DFT results

compound  symmetry  case  theory  remark  ΔHf [eV/atom]  measured
tetragonal PtRhCo4Ni2Al8  I4/mmm  -  MACE-MPA-0 (machine-learned potential)  -  -0.72  -
Ga2AlNAs2  Imm2  -  PBE  -  -0.28  -
YSc2N3  P-3m1  -  PBEsol  -  -1.98  -
calcite-type AlBO3  R-3c  -  PBEsol  -  -2.77  -
cubic Na2TaNbO6  Fm-3m  -  PBE  -  -2.59  -
B3PN2  Cmc21  -  PBE  -  -0.52  -
monoclinic HfTiS2Se2  Pm  freestanding sheet, 1 layer thick  LDA  doubtful: it includes the strain energy of another functional's geometry  -1.40  -
monoclinic MnPSe3  C2/m  -  SevenNet-0 (machine-learned potential)  doubtful: it includes the strain energy of another functional's geometry  -0.26  -
monoclinic ordered Mg0.8Zn0.2O  C2/m  -  MACE-MPA-0+D3(BJ) (machine-learned potential)  -  -2.68  -
Pb8SSe3Te4  C2/m  -  PET-MAD-S 1.6 (machine-learned potential)  -  -0.59  -
thortveitite-type Mn2P2O7  C2/m  -  r2SCAN  not the ground state; doubtful: it includes the strain energy of another functional's geometry  -2.35  -
HfGeSi2O8  I-4m2  -  r2SCAN  -  -2.75  -
Mg2CdHg3S6  Cm  -  PET-OMAD-S (machine-learned potential)  -  -0.67  -
orthorhombic ordered TiSi0.5Ge0.5  Pmn21  -  PBEsol  -  -0.75  -
Bi5SbSeTe8  Cm  -  PBE+D3  doubtful: it includes the strain energy of another functional's geometry  -0.24  -
monoclinic MgPb4SnSe5S  Pm  -  PET-OMAD-S (machine-learned potential)  -  -0.62  -
orthorhombic Pt3Si2  Cmcm  -  PBEsol  -  -0.68  -
monoclinic Sb2STe2  C2/m  -  PBE+D3(BJ)  doubtful: it relaxed to a cell whose proportions differ from the given one's by over 8%  -0.18  -
rhombohedral Ga2NAs  R3m  -  PBE+D3  doubtful: it includes the strain energy of another functional's geometry  -0.10  -
β-tridymite SiO2  -  -  PBEsol+D3(BJ)  doubtful: it includes the strain energy of another functional's geometry  -2.64  SiO2 (α-tridymite): formation enthalpy = -909.06 kJ/mol, or -3.1406 eV/atom (298 K)
trigonal SrGaAl2Si  P-3m1  -  PET-MAD-S 1.6 (machine-learned potential)  -  -0.28  -
rhombohedral CoTiO3  R-3  -  PBE  -  -2.08  formation enthalpy = -1208 kJ/mol (298 K, Kubaschewski's thermochemical tables)
FeMo3  Fm-3m  -  PBEsol  -  0.14  -
tetragonal PdAu2  I4/mmm  -  r2SCAN  doubtful: it includes the strain energy of another functional's geometry  -0.08  -